r2SCAN meta-GGA gives orthorhombic Hf$_{4}$CN (#65) a cell volume per atom of 16 A^3/atom. DFT-LDA gives tetragonal intermetallic MgZr$_{2}$Rh (#99) (at 6 GPa) a density of states N(E) averaged over approximately E$_{F}$ ± 0.2 eV of 0.456 states/eV per atom and a mean Fermi velocity ⟨v$_{F}$⟩ of 4.306 10⁵ m/s. r²SCAN+D4 gives tetragonal PoAlGaTe$_{4}$ (#82) (remark: doubtful) a conduction-band effective mass of 0.46 m_0. HSE06 hybrid DFT predicts that orthorhombic Cd$_{4}$HgS$_{4}$Te (#44) (-1% (001) biaxial strain) has a cell volume per atom of 27 A^3/atom. r²SCAN+D3(BJ) gives hexagonal SrO (strontium oxide) (#194) (relaxed from P63/mmc) a cell volume per atom of 20 A^3/atom. In experiments on SrO (Fm-3m), the volume is 17.19 Å³/atom (298 K, diffraction). MS1 predicts that orthorhombic SrTiSi$_{2}$O$_{7}$ (#63) (uniaxially strained by +1.5% along [001]) has a calculated minimum vertical band gap of 4.346 eV. DFT (PBEsol) gives hexagonal palladium silicide Pd$_{2}$Si$_{3}$ (#194) a density of states N(E) averaged over approximately E$_{F}$ ± 0.2 eV of 0.278 states/eV per atom, a modulus of rigidity (Hill average) of 15.56 GPa, a VRH Young's modulus of 45.16 GPa, an elastic tensor component C$_{11}$ of 181.5 GPa, an elastic tensor component C$_{12}$ of 152.9 GPa and an elastic tensor component C$_{13}$ of 110.1 GPa. HSE06 hybrid DFT gives monoclinic KTlAg$_{4}$Nb$_{2}$S$_{8}$ (#6) a calculated minimum vertical band gap of 2.756 eV. optB88-vdW predicts that tetragonal Al$_{3}$BN$_{2}$P$_{2}$ (#115) has a cell volume per atom of 13 A^3/atom. PET-OMAD-S (machine-learned potential) predicts that trigonal B$_{3}$As$_{2}$Sb (#156) has a cell volume per atom of 15 A^3/atom. OFR2 predicts that tetragonal intermetallic Nb$_{2}$WMo (#123) has a density of states N(E) averaged over approximately E$_{F}$ ± 0.4 eV of 0.695 states/eV per atom. PBEsol+DMFT gives tetragonal intermetallic CrCoPd$_{2}$ (#123) a maximum long-time d-shell magnetic moment in the paramagnetic phase of 4.239 μB and a largest instantaneous d-shell moment m$_{inst}$ of 4.341 μB. r2SCAN meta-GGA gives trigonal titanium tantalum carbide TiTa$_{5}$C$_{6}$ (#164) a density of states N(E) averaged over approximately E$_{F}$ ± 0.4 eV of 0.296 states/eV per atom. HSE06+D3(BJ) gives trigonal Sn$_{3}$S$_{2}$Se$_{4}$ (#156) a calculated bandgap energy of 1.4 eV. SevenNet-0 (machine-learned potential) gives rhombohedral SrTiF$_{6}$ (strontium hexafluorotitanate) (#166) (remark: without LO-TO splitting) a maximum zone-center phonon frequency (no LO-TO splitting) of 594 cm-1. MS1 gives tetragonal Ga$_{4}$PAs$_{2}$Sb (#115) a cell volume per atom of 24 A^3/atom. mBEEF gives tetragonal intermetallic Mg$_{2}$ZrPd (#123) a cell volume per atom of 19 A^3/atom. r2SCAN meta-GGA predicts that Y3PdAg2 (P4/mmm) (at 0.5 GPa) has a dilatation ΔV/V of -0.621 %. PET-MAD-S 1.6+D3(BJ) (machine-learned potential) predicts that rhombohedral magnesium zinc oxide Mg$_{3}$ZnO$_{4}$ (#166) (uniaxially strained by +1.6% along [1$\bar{1}$00]) has a cell volume per atom of 9 A^3/atom. HSEsol gives monoclinic CuHg$_{2}$GaTeS$_{3}$ (#8) a harmonic mean of the directional hole effective masses of 0.214 m_0 and a ΔH$_{mix}$ relative to CuHg$_{2}$GaTe$_{4}$ (I$\bar{4}$2m) and CuHg$_{2}$GaS$_{4}$ (I$\bar{4}$2m) of 26.41 meV per atom. DFT (PBEsol) predicts that ZnSnSb2 (I-42d) has a cell volume per atom of 31 A^3/atom. HSE06 hybrid DFT gives monoclinic intermetallic Ru$_{2}$RhCo (#10) (remark: doubtful: it includes the strain energy of another functional's geometry) a heat of formation of 0.4 eV/atom. PET-OMAD-S (machine-learned potential) predicts that RbAlSe2 (I4/mcm) has a heat of formation of -1.1 eV/atom. r2SCAN meta-GGA predicts that rhombohedral HgGa$_{4}$P$_{4}$Se (#160) has an a-axis length of 3.904 angstrom, a unit cell dimension c of 49.28 angstrom, a crystal density of 5.227 g/cm3 and an average nearest-neighbor distance of 2.380 angstrom. DFT (PBEsol) predicts that hexagonal CsSrCO$_{3}$F (#187) (+1.5% (11$\bar{2}$0) biaxial strain) has a total energy per atom referenced to zero strain of 2.074 meV per atom and a direction-averaged in-plane stress σ$_{ip}$ (positive for tension) of 1.247 GPa. N12 gives GaIn4As5 (Cm) a heat of formation of -0.2 eV/atom. MN15 gives hexagonal YSH (#187) a calculated bandgap energy of 4.0 eV. HSE06 hybrid DFT predicts that tetragonal intermetallic Nb$_{2}$Fe (#140) has a calculated bandgap energy of 0.0 eV. r²SCAN+SOC gives tetragonal intermetallic PdPtAgAl (#139) a density of states N(E) averaged over approximately E$_{F}$ ± 0.2 eV of 0.263 states/eV per atom. DFT (PBEsol) gives corundum-type V2O3 (R-3c) (-3.6% biaxial strain in the (10-10) plane) a magnetic moment per atom of 0.4 Bohr magnetons per atom. HSEsol predicts that orthorhombic intermetallic TiW$_{2}$Co (#44) has a magnetic moment per atom of 0.4 Bohr magnetons per atom. DFT-LDA gives monoclinic indium gallium aluminum telluride In$_{2}$GaAlTe$_{4}$ (#5) (remark: doubtful: it includes the strain energy of another functional's geometry) a heat of formation of -0.2 eV/atom.